First-principles data

Task: estimate the GGA-PBEsol result for HfPd2Co intermetallic in P4/mmm.
Answer: lattice parameter a 3.833 Å, c-axis length 3.923 Å, D_calc 12.97 g/cm^3 and mean nearest-neighbour distance 2.711 Å

Task: estimate the LAK result for lanthanum iron oxide (La3FeO6) in Cmc21 (magnetic moments reversed on every other (001) plane).
Answer: theoretical electronic band gap 2.9 eV

Q: What does r²SCAN give for Tb2O3 in P-3m1 (-1% biaxial strain in the (0001) plane)?
A: The V/N is 14 Å^3/atom.
Measurements on unstrained Tb2O3 (C2/m) find a volume of 14.19 Å³/atom (diffraction).

Q: What does r²SCAN give for CuPd2CaSrGe3 in P1 (+2% [001] uniaxial strain)?
A: The V/N is 20 Å^3/atom.

Q: What does HSE give for ruthenium antimonide (RuSb4) in C2221?
A: The theoretical smallest valence-to-conduction band gap at the same k-point is 0.856 eV.

Task: estimate the r²SCAN+rVV10 result for HfSTe in Aem2.
Answer: V/N 27 Å^3/atom

Task: estimate the PET-OMat-S (machine-learned potential) result for ordered Ba0.5Sr0.5Mn2O3 in C2/m (remark: doubtful: it relaxed to a cell whose proportions differ from the given one's by over 8%).
Answer: V/N 15 Å^3/atom

Q: What does HSE give for NbTaSi3C5 in P3m1 (+1% [1-100] uniaxial strain)?
A: The density of states N(E) averaged over approximately E_F ± 0.2 eV is 0.215 states/eV per atom.

Task: estimate the HSE result for yttrium manganese platinum arsenide (Y2MnPt4As3) in P-4m2 (lattice fixed to that of Y2MnNi4As3).
Answer: total magnetic moment per atom 0.4 μB/atom

Q: What does HSE give for ordered CuIn0.5Ga0.5S2 in I-42m (at a pressure of 4.5 GPa)?
A: The volumetric strain is -6.402 %.

Q: What does r²SCAN+D3(BJ) give for NbW3S4Se4 in Imm2?
A: The density of states N(E) averaged over approximately E_F ± 0.4 eV is 0.288 states/eV per atom.

Task: estimate the OFR2 result for neptunium fluoride (NpF3) in P63/m.
Answer: highest spin moment of any atom 3.934 μB

Q: What does r²SCAN give for titanium niobium carbide (Ti2Nb2C3) in C2/m?
A: The density of states N(E) averaged over approximately E_F ± 0.2 eV is 0.355 states/eV per atom.

Q: What does DFT-LDA give for cadmium zirconium oxide (CdZr3O) in Cmcm?
A: The density of states N(E) averaged over approximately E_F ± 0.2 eV is 0.711 states/eV per atom.

Q: What does TPSS give for hafnium nickel silicide (HfNi2Si2) in I4/mmm (+1% strain along [110], no Poisson relaxation)?
A: The density of states N(E) averaged over approximately E_F ± 0.2 eV is 0.512 states/eV per atom.

Task: estimate the SevenNet-l3i5 (machine-learned potential) result for V5ReFe4 intermetallic in P4/mmm.
Answer: Hill-averaged shear modulus G_H 37.44 GPa, Young's modulus E in the Hill approximation 105.7 GPa, single-crystal elastic constant C11 272.6 GPa, single-crystal elastic constant C12 187.9 GPa, single-crystal elastic constant C13 165.9 GPa and single-crystal elastic constant C33 231.7 GPa

Task: estimate the PBE+U result for Co3BSbO7 in Cm.
Answer: V/N 12 Å^3/atom

Task: estimate the vdW-DF-cx result for lanthanum gold silver silicide (La2AuAgSi2) in P-6m2.
Answer: density of states N(E) averaged over approximately E_F ± 0.2 eV 0.556 states/eV per atom

Q: What does HSE give for Sc4CoPd2Zn in R-3m?
A: The V/N is 17 Å^3/atom.

Task: estimate the MACE-MPA-0 (machine-learned potential) result for iron palladium platinum telluride (Fe2PdPtTe8) in C2/m.
Answer: V/N 26 Å^3/atom

Q: What does r²SCAN give for La4RhLi3 in Pmm2?
A: The Debye temperature derived from elastic moduli is 132.2 K.

Q: What does r²SCAN+D3(BJ) give for Ga2SeS in P2/m?
A: The V/N is 23 Å^3/atom.

Q: What does RPA@r²SCAN give for ordered Cs0.5Rb0.5Te0.5Se0.5 in P3m1?
A: The formation enthalpy is -1.1 eV atom⁻¹.

Q: What does r²SCANh give for HfCrRuAl intermetallic in F-43m (+2.4% (111) biaxial strain)?
A: The highest spin moment of any atom is 3.449 μB.

Q: What does HSEsol give for CSe2 in P42/mnm?
A: The effective mass of electrons is 1.20 m_0.

Task: estimate the GGA-PBEsol result for molybdenum manganese chromium oxide (MoMnCrO6) in P312 (remark: not the ground state).
Answer: total magnetic moment per atom 0.6 μB/atom

Task: estimate the r²SCAN result for zinc-blende CoN.
Answer: lattice parameter a 4.220 Å, D_calc 6.448 g/cm^3 and mean nearest-neighbour distance 1.827 Å
In the lab, it shows a = 4.28 Å (zinc blende).

Q: What does HSE give for AlSiSb in P3m1 (+3% biaxial strain in (11-20), no Poisson relaxation)?
A: The theoretical smallest valence-to-conduction band gap at the same k-point is 0.357 eV.

Task: estimate the GGA-PBEsol result for lithium magnesium aluminum selenide (LiMg2AlSe4) in I-4 (remark: doubtful).
Answer: hole effective mass m_h* harmonically averaged over directions 0.582 m_0

Q: What does r²SCAN give for hafnium tantalum selenide (HfTa2Se4) in C2/m?
A: The density of states N(E) averaged over approximately E_F ± 0.2 eV is 0.550 states/eV per atom.

Task: estimate the DD-PBE0 result for CBrN in P4/nmm.
Answer: theoretical smallest valence-to-conduction band gap at the same k-point 8.953 eV

Q: What does GGA-PBEsol give for barium silver aluminum fluoride (BaAgAlF6) in P312?
A: The incompressibility is 57 GPa.